Computed values

KGdS<sub>2</sub>(11-20) surface [R-3m, rhombohedral], d<sub>slab</sub> = 6.1 Å / DFT-PBEsol / ionisation energy: 4.15 eV
In<sub>2</sub>Al<sub>3</sub>As<sub>5</sub>(010) surface [Cm, monoclinic], d<sub>slab</sub> = 8.3 Å / HISS / theoretical band gap: 2.10 eV
LaScO3 [P-6m2], (11-20) surface, 17.8 Å film / mBEEF / theoretical E<sub>g</sub> (direct): 1.929 eV; vs experimental value: bulk LaScO3 (Pnma): band gap = 6.0 eV (onset of optical conductivity)
In<sub>2</sub>Al<sub>2</sub>N<sub>3</sub>Sb [Pm, monoclinic], neutral In-site vacancy (V<sub>In</sub>) (site 2 of 4), 32 atoms per supercell, pure elements as reference / DFT-HSE06 (remark: doubtful: it includes the strain energy of another functional's geometry) / formation energy E<sub>f</sub>: 1.05 eV
SnGeBi<sub>4</sub>Se<sub>8</sub> [Cm, monoclinic], 2D form, number of layers: 1 / vdW-DF2 (remark: doubtful) / electron work function: 6.18 eV
PuOF [P4/nmm], (100) surface, 9.8 Å film / DFT-HSE06 (remark: doubtful) / theoretical band gap: 2.00 eV
Ca<sub>4</sub>ZnAl [P4/mmm, tetragonal], neutral Zn-site vacancy (V<sub>Zn</sub>), supercell size: 24 atoms / DFT-HSE06 / density of states within about 0.4 eV of the Fermi energy: 0.640 states/eV per atom
SrIr<sub>2</sub>CuGa<sub>4</sub> [R-3m, rhombohedral] / PET-OMat-S (machine-learned potential) / VRH shear modulus G: 24.34 GPa / Young's modulus (Voigt–Reuss–Hill average): 66.01 GPa / C<sub>11</sub>: 161.0 GPa / C<sub>12</sub>: 82.88 GPa / C<sub>13</sub>: 43.29 GPa / C<sub>33</sub>: 83.95 GPa
BaLaRu<sub>2</sub>Ge<sub>2</sub> [P4mm, tetragonal], neutral antisite Ru on the Ge sublattice (Ru<sub>Ge</sub>) (site 1 of 2), supercell size: 24 atoms / DFT-r2SCAN (remark: doubtful: the average over energy may be far from the value at the Fermi level itself, and can even change the other way) / density of states within about 0.4 eV of the Fermi energy: 0.671 states/eV per atom
Zr<sub>2</sub>AgZn<sub>6</sub> [P6/mmm, hexagonal] / SevenNet-0 (machine-learned potential) / B<sub>0</sub>: 91 GPa
Ca<sub>4</sub>Cu<sub>3</sub>AgCo<sub>2</sub>O<sub>4</sub>S<sub>4</sub> [C222, orthorhombic] / DFT-PBEsol / ρ<sub>calc</sub>: 5.033 g/cm³ / average nearest-neighbor distance ⟨d<sub>NN</sub>⟩: 2.242 Å / lattice parameter a: 5.328 Å / b: 17.87 Å / lattice parameter c: 5.328 Å / mean bond length at the Cu site for 8-fold coordination: 2.545 Å
Ba<sub>2</sub>Sr<sub>2</sub>HfTiS<sub>8</sub> [Amm2, orthorhombic] / DFT-r2SCAN (remark: doubtful) / electron band mass: 0.28 mₑ
RbPS3 [Immm], (110) surface, 21.4 Å film / r2SCAN+D3(BJ) / theoretical E<sub>g</sub> (direct): 2.121 eV
InAl<sub>3</sub>As<sub>3</sub>Sb [P3m1, trigonal], neutral antisite Sb on the As sublattice (Sb<sub>As</sub>) (next to 4 Al), supercell size: 32 atoms / HSE03 / theoretical largest gap near E<sub>F</sub>: 1.007 eV / theoretical occupied-unoccupied gap: 1.007 eV
Co<sub>3</sub>NiO<sub>8</sub> [R-3m, rhombohedral], 2D form, number of layers: 1 / PBEsol+DMFT / largest screened d-shell local moment in the paramagnetic phase: 0.780 μ_B / largest instantaneous d-shell magnetic moment: 1.578 μ_B / mass enhancement m*/m: 2.027
Na<sub>5</sub>H<sub>4</sub>F(100) surface [C2/m, monoclinic], d<sub>slab</sub> = 9.7 Å / DFT-HSE06 / CBM depth below vacuum: 1.77 eV